First-principles data

Calculations on the (010) surface of Cs2PbZn2S4 [C2/m] (8.1 Å film) with PBEsol yield a specific surface energy of 0.34 J/m2.

Calculations on substitutional Au on the Co site in orthorhombic HfCoSi [Pnma] (site fraction 1/8) with r2SCAN yield a unit-cell edge length a of 6.402 Å, a cell length b of 3.808 Å, a length of lattice vector c of 7.155 Å, a doped-site bond distance d_avg, averaged over the 4 nearest neighbours of 2.506 Å and a per-atom volume change ΔV/V0 of 2.259 %.

Calculations on the orthorhombic SrLa₅Ag₆ (100) surface [Cmmm] (thickness t = 8.0 Å) with HSE06 (remark: doubtful: it includes the strain energy of another functional's geometry) yield a specific surface energy of 0.75 J/m2.

With HSE06, we obtain for orthorhombic Ga₂Al₂PAs₃ [Pmm2] a calculated largest energy gap near the Fermi level of 1.956 eV and a calculated gap between the highest occupied and lowest unoccupied levels of 1.956 eV.

Calculations on the hexagonal perovskite CsVCl₃ (112̄0) surface (thickness t = 14.4 Å) with r2SCAN+rVV10 (remark: not the ground state; doubtful: it includes the strain energy of another functional's geometry) yield a specific surface energy of 0.26 J/m2.

With r2SCAN, we obtain for Na substituting for Mo in γ-MoC [P-6m2] (1 in 18) a unit-cell edge length a of 2.928 Å, a length of lattice vector c of 2.811 Å, a doped-site bond distance d_avg, averaged over the 6 nearest neighbours of 2.341 Å and a per-atom volume change ΔV/V0 of 0.912 %.

With r2SCAN+D3(BJ), we obtain for substitutional Se on the S site in tetragonal GeS₂ [P4₂/nmc] (site fraction 1/16) an energy of substitution of 0.32 eV.

Calculations on substitutional I on the Se site (3-fold site) in rhombohedral Bi₂Se₃ (site fraction 1/21) with r2SCAN+D3(BJ) yield a calculated largest energy gap near the Fermi level of 0.722 eV and a calculated gap between the highest occupied and lowest unoccupied levels of 0.000 eV. Measurements on undoped Bi2Se3 (quintuple-layer structure, R-3m) find a band gap of 0.3 eV (ARPES).

Calculations on the trigonal Ga₃N₂P (101̄0) surface [P31m] (thickness t = 15.3 Å) with GAM yield a calculated min. direct gap of 1.128 eV.

Calculations on the CrB-type MnB (100) surface (thickness t = 8.7 Å) with PBEsol yield a specific surface energy of 3.94 J/m2.

Calculations on the orthorhombic Sc₂Ru₃In (100) surface [Cmmm] (thickness t = 6.6 Å) with HSE06 yield a WF of 4.33 eV.

Calculations on substitutional In on the Sn site (site 1 of 2) in tetragonal Ba₄Sn₃O₁₀ [I4/mmm] (site fraction 1/6) with optPBE-vdW yield a total spin magnetic moment of the cell of 0.999 Bohr magnetons and a maximum local spin moment of 0.096 Bohr magnetons.

With GW (G0W0@r2SCAN), we obtain for a neutral In-on-Ga antisite defect (next to 3 As and 1 P) in monoclinic In₂GaPAs₂ [Pm] (calculated in a cell of 24 atoms) a calculated largest energy gap near the Fermi level of 0.710 eV and a calculated gap between the highest occupied and lowest unoccupied levels of 0.710 eV.

Calculations on substitutional Ta on the Ti site (8-fold site) in tetragonal Ti₄WRu₃ [P4/mmm] (site fraction 1/16) with PBEsol+DMFT yield a highest long-lived on-site d-electron moment in the paramagnetic (PM) phase of 0.083 Bohr magnetons and a largest equal-time local magnetic moment of any d shell of 1.579 Bohr magnetons.

Calculations on a neutral Ir-on-Li antisite in KLi6IrO6 [R-3m] (28-atom cell, from the pure elements) with rev-vdW-DF2 (remark: doubtful: it includes the strain energy of another functional's geometry) yield a ΔEf of 5.27 eV.

Calculations on substitutional Ga on the Si site in monoclinic Ag₂In₂SiS₆ [Cc] (site fraction 1/4) with r2SCAN+D3(BJ)-ATM (remark: doubtful: it includes the strain energy of another functional's geometry) yield an energy of substitution of 1.35 eV.